Computed values

Task: estimate the PBE result for orthorhombic CoGa2O4 (Imma, No. 74) (remark: in its own antiferromagnetic order).
Answer: magnetic moment 0.00 μB per atom

Q: What does r²SCAN+D3 give for zinc-blende CdS (F-43m, No. 216)?
A: The isotropic shear modulus is 16.5 GPa, the isotropic Young's modulus is 45.5 GPa, the isotropic Poisson's ratio is 0.379, the elastic constant C11 is 74.4 GPa, the elastic constant C12 is 57.0 GPa and the elastic constant C13 is 57.0 GPa.
In experiments on CdS (P63mc), the shear modulus is 15 GPa and the Poisson's ratio is 0.38. In experiments on CdS (hexagonal, P63mc), the Young's modulus is 42 GPa (polycrystal, 293 K).

Q: What does SCAN give for L12 TaRh3 (Pm-3m)?
A: The lattice constant a is 3.845 Å.
When it is measured, a = 3.86 Å (L1_2).

Task: estimate the revPBE+D3 result for melilite-type Ca2MgSi2O7 (remark: of the electrons alone, at long wavelengths).
Answer: refractive index 1.70 and birefringence 0.0119
When it is measured, the refractive index is 1.63 (akermanite, at 589 nm, single value for birefringent crystal) and the size of the birefringence is 0.006 (åkermanite).

Q: What does revPBE give for HoPO4 (I41/amd) (remark: 4f levels left out)?
A: The calculated least direct gap is 5.87 eV.

Task: estimate the PBE result for monoclinic K2FeGe3Se8 (P2_1, No. 4).
Answer: lattice constant a 7.553 Å, lattice constant b 12.901 Å, lattice constant c 17.872 Å and cell angle β 96.88 degrees

Task: estimate the BEEF-vdW result for spinel ZnCr2S4.
Answer: isotropic shear modulus 41.1 GPa, isotropic Young's modulus 106 GPa, isotropic Poisson's ratio 0.287, elastic constant C11 125 GPa, elastic constant C12 61.5 GPa and elastic constant C13 61.5 GPa

Task: estimate the PBE result for tetragonal Heusler Rh2FeSn.
Answer: formation energy -0.28 eV per atom

Task: estimate the PBE result for orthorhombic PdSe2.
Answer: lattice constant a 5.777 Å, lattice constant b 5.932 Å and lattice constant c 8.709 Å
Experiment gives it a = 5.741, b = 5.866, c = 7.691 Å (powder, on the paper's own axes).

Q: What does PBE0 give for hP12-WB2 (P6_3/mmc, No. 194)?
A: The formation energy is -0.33 eV per atom.

Task: estimate the MS2 result for Sr(NO3)2 (Pa-3).
Answer: elastic constant C33 45.8 GPa, elastic constant C44 18.4 GPa and elastic constant C66 18.4 GPa
In experiments on it, the C44 is 14.32 GPa (single crystal).

Task: estimate the LC-ωPBE result for scheelite-type BaMoO4 (I4_1/a, No. 88) (on the r2SCAN structure).
Answer: calculated least direct gap 11.17 eV
As measured, BaMoO4 (I41/a) has an optical gap of 4.3 eV (scheelite, powder, solid-state synthesis at 900 C, crystallite size 154 nm, UV-Vis absorption).

Q: What does HSE06 give for orthorhombic AlOCl (Pmmn, No. 59)?
A: The calculated least direct gap is 7.48 eV.

Task: estimate the vdW-DF2 result for Cu12Sb4S13 (I-43m).
Answer: bulk modulus 47 GPa
When Cu12Sb4S13 (I-43m) is measured, the bulk modulus is 56.4 GPa (cubic tetrahedrite, low-pressure region, synchrotron X-ray diffraction in diamond anvil cell).

Task: estimate the AM05 result for orthorhombic Cs2CdSn3Se8 (P2_12_12_1, No. 19).
Answer: volume 36.7 Å³ per atom
Measurements on it find a volume of 33.44 Å³/atom (293 K, diffraction).

Task: estimate the RPBE result for phenakite-type Li2MoO4.
Answer: formation energy -2.13 eV per atom
Experimentally, it has a formation enthalpy of -363.36 kcal/mol (298 K).

Q: What does r²SCAN0 give for zinc-blende HgTe?
A: The TO phonon at Γ is 105 cm⁻¹.
As measured, HgTe (F-43m) has a zone-centre TO phonon of 14.6 meV (zincblende, 4 K).

Q: What does G₀W₀@r²SCAN give for BiO(IO3) (Pca21) (on the r2SCAN+rVV10 structure)?
A: The calculated least direct gap is 4.13 eV.

Task: estimate the vdW-DF2 result for monoclinic MgWO4.
Answer: volume 11.7 Å³ per atom
Experimentally, it has a volume of 10.98 Å³/atom (diffraction).

Task: estimate the SCAN result for orthorhombic GeS (Pnma).
Answer: calculated band gap 1.32 eV
Experiment gives GeS (Pnma) a band gap of 1.69 eV (orthorhombic layered alpha-GeS, 0 K, optical absorption).

Task: estimate the r²SCANh result for double perovskite Ba2MgWO6 (Fm-3m).
Answer: electronic permittivity 4.06

Q: What does PBE give for CaB3O3(OH)5·4H2O (P21/c)?
A: The volume is 8.7 Å³ per atom.

Task: estimate the BEEF-vdW result for cubic LaOs4Sb12 (Im-3, No. 204).
Answer: lattice constant a 9.479 Å
In experiments on LaOs4Sb12 (Im-3), a = 9.303 Å (filled skutterudite).

Task: estimate the RPBE result for rhombohedral Ni3S2.
Answer: magnetic moment 0.00 μB per atom

Task: estimate the r²SCAN+D3 result for matlockite-type SrClF.
Answer: volume 19.5 Å³ per atom
When it is measured, the volume is 19.74 Å³/atom (diffraction).

Q: What does vdW-DF-cx give for monoclinic Nb3Se5Cl7 (P2_1/m, No. 11)?
A: The volume is 24.6 Å³ per atom.
When Nb3Se5Cl7 (P21/m) is measured, the volume is 24.81 Å³/atom (diffraction).

Task: estimate the PBE result for tetragonal BiOI (P4/nmm).
Answer: lattice constant a 4.031 Å and lattice constant c 10.391 Å
When it is measured, a = 3.985, c = 9.129 Å (PbFCl type).

Task: estimate the LAK result for cubic perovskite KCoF3 (remark: in its own antiferromagnetic order).
Answer: magnetic moment 0.00 μB per atom

Task: estimate the revPBE+D3 result for hexagonal CeNi2Al3 (P6/mmm, No. 191).
Answer: lattice constant a 5.194 Å and lattice constant c 3.990 Å
Measurements on it find a = 5.28, c = 4.04 Å (CaCu5 type superstructure).

Task: estimate the vdW-DF3-opt2 result for BaZnF4 (Cmc21).
Answer: lattice constant a 4.230 Å, lattice constant b 14.483 Å and lattice constant c 5.818 Å
Experiment gives it a = 4.197, b = 14.546, c = 5.839 Å (295 K, diffraction, on the paper's own axes).

Task: estimate the G0W0 and the Bethe-Salpeter equation, for the lowest exciton, which may be dark or indirect result for tetragonal Na2ZnGe2Se6 (I4/mcm, No. 140) (on the r2SCAN+rVV10 structure) (remark: estimated for the indirect exciton, with the direct one at 2.71 eV).
Answer: calculated optical gap 2.54 eV
Measurements on Na2ZnGe2Se6 (tetragonal) find a band gap of 2.36 eV.

Q: What does BLYP give for orthorhombic Ca2CuO3 (Immm, No. 71)?
A: The elastic constant C33 is 228 GPa, the elastic constant C44 is 97.7 GPa and the elastic constant C66 is 28.3 GPa.